[r²SCAN+D3(BJ)-ATM] C₂Cl₁₆Si₆ (No. 2), at a pressure of 4.5 GPa: mean electron mass = 0.98 m_e
[HSE06+BSE] CBr3F3Ge (C2/m): binding energy of the lowest direct exciton = 2.222 eV, energy of the lowest bright exciton = 3.181 eV, refractive index at 589 nm with excitons = 1.752
[hybrid DFT (HSE06)] AuInSb (No. 216): density of states within about 0.2 eV of the Fermi level = 0.479 states/eV per atom, mean Fermi velocity = 9.240 10⁵ m/s
[HSE06+D3(BJ)] HfS₂ (No. 194), cell parameters taken from TiS₂: theoretical band gap = 0.56 eV; vs measured: HfS2 (P-3m1): band gap = 2.06 eV (an indirect gap, at 20 K, by optical transmittance and thermoreflectance, on a single crystal)